Calculated properties

SnMg [No. 225] was studied in r2SCAN, where its V/N equals 26 Å³/atom.

Within HSE06, MnSbSe2I [No. 12] is found to have a redshift of the HSE06 gap E_g upon FM alignment of the moments of 0.30 eV and a HSE06 electronic gap with all magnetic moments aligned parallel of 1.54 eV.

Within r2SCAN+rVV10, KAgMn3Se4 [Cmm2] is found to have a formation energy from the elements of -0.9 eV atom⁻¹.

Within PBE, LaUO4 [R-3m] is found to have a formation energy from the elements of -3.4 eV atom⁻¹.

Within r2SCAN+U fit to orders, mean field, RbCr(SO4)2 [P-3] is found to have a mean-field Curie temperature from energy mapping of 8 K.

Within r2SCAN+rVV10, Ba3Ag2C6S4 [R-3m] is found to have a formation energy from the elements of -0.9 eV atom⁻¹.

cubic barium calcium tungstate was studied in r2SCAN, where its density equals 6.65 g cm⁻³, its energy above the convex hull of competing phases equals -67 meV/atom and its E_coh per atom equals 6.19 eV atom⁻¹.

Within r2SCAN, AlZn2Pd3 [No. 123] is found to have a formation energy from the elements of -0.7 eV atom⁻¹.

Within PBE, Mo2NdBaO6 [No. 123] is found to have a V/N of 13 Å³/atom.

Cs2SnF6 (cesium hexafluorostannate) [No. 164] was studied in HSE06, where its computed lowest direct bandgap equals 8.12 eV.

Experimentally, CsSCN (Pnma) has a volume of 26.31 Å³/atom (diffraction). CsSCN (cesium thiocyanate) [No. 8] was studied in r2SCAN, where its V/N equals 28 Å³/atom.

Experimentally, Sr2FeWO6 (P21/c) has an ordered moment of 3.86 μB (for Fe, 10 K, neutron powder diffraction). Sr2FeWO6 (strontium iron tungstate) [No. 4] was studied in r2SCAN+U, where its maximum local magnetic moment equals 3.35 μ_B, its μ_0M equals 0.00 T and its magnetic energy difference ΔE = E_other − E_FM (lowest-energy other order) equals -42 meV per magnetic atom.